First-principles data

According to HSE, trigonal intermetallic Cu₃In₂ (P3̄m1) has a DOS within ~0.2 eV of E_F of 0.200 states/eV per atom.

At the WC level, tetragonal NaGaTe₂ (sodium gallium telluride) (P4̄m2) shows an E_onset (α = 10 μm⁻¹) of 2.255 eV, a reflectance at 589 nm of 27.95 %, a refractive index at 589 nm of 3.206, an optical extinction coefficient at a wavelength of 589 nm of 0.332, a refractive index at 193 nm of 1.419 and an optical extinction coefficient at a wavelength of 193 nm of 2.127.

According to TM, hexagonal HfMnGaC (hafnium manganese gallium carbide) (P6̄m2) has a DOS within ~0.2 eV of E_F of 0.468 states/eV per atom, an electron spin polarization in an energy window around E_F of -25.03 % and a maximum atom-resolved spin moment of 1.541 Bohr magnetons.

According to HSE06+BSE, tetragonal AgK₅O₂Se (P4/mmm) (uniaxial [001] strain of -2%) has an E_B of the lowest-lying direct exciton of 1.333 eV.

At the PET-MAD-S 1.6 (machine-learned potential) level, rhombohedral BaNbP₂ (barium niobium phosphide) (R3̄m) shows a volume per atom of 23 Å3/atom.

At the GGA-PBEsol level, orthorhombic TaVO₅ (tantalum vanadium oxide) (Pmc2₁) shows a volume per atom of 16 Å3/atom. Experimentally, TaVO5 (Pnma) has a volume of 16.19 Å³/atom (diffraction).

According to r²SCAN, monoclinic C₄H₄As₈ (P2₁/c) (at 4 GPa) has a d_max from H to its first coordination shell of 1.088 angstrom and a ΔV/V of -19.27 %.

At the GGA-PBEsol level, tetragonal Cr₂FeGaN (chromium iron gallium nitride) (P4/mmm) (biaxially strained by +1.2% in the (001) plane) shows a volume per atom of 11 Å3/atom.

At the r²SCAN level, calcite-type indium borate (uniaxial [11̄00] strain of +1%) (remark: doubtful) shows a hole effective mass (harmonic mean over directions) of 1.541 m_0.

According to r²SCAN, SrCaPb2Te4 (Imma) has a theoretical minimum direct energy gap of 2.251 eV.

At the OFR2 level, orthorhombic intermetallic Rh₂Pt₇ (Fmmm) (remark: doubtful: it includes the strain energy of another functional's geometry) shows a formation energy per atom of 0.0 eV atom⁻¹.

According to r²SCAN+D3(BJ), monoclinic seleninyl fluoride (P2₁/m) has a theoretical minimum direct energy gap of 4.355 eV.

At the GGA-PBEsol level, triclinic V₂WO₈ (vanadium tungsten oxide) (P1) (P1 ordering, 75% unlike pairs) shows a volume per atom of 13 Å3/atom.

According to GGA-PBEsol, Ba2OTe (P4/nmm) (-3% biaxial strain in the (001) plane) has an average electron effective mass of 0.33 m_0.

According to r²SCAN, orthorhombic sodium antimonate (Cmcm) (+2% strain along [010], no Poisson relaxation) (remark: doubtful) has a hole effective mass (harmonic mean over directions) of 1.473 m_0.

At the DD-PBE0 level, 4H-zinc sulfide (biaxially strained by +0.5% in the (112̄0) plane) shows an E_onset (α = 10 μm⁻¹) of 4.579 eV, a reflectance at 589 nm of 16.62 %, a refractive index at 589 nm of 2.376, an optical extinction coefficient at a wavelength of 589 nm of 0.000, a refractive index at 193 nm of 3.089 and an optical extinction coefficient at a wavelength of 193 nm of 1.339. Measurements on unstrained ZnS (phase not stated) find a refractive index of 2.36 (optical region).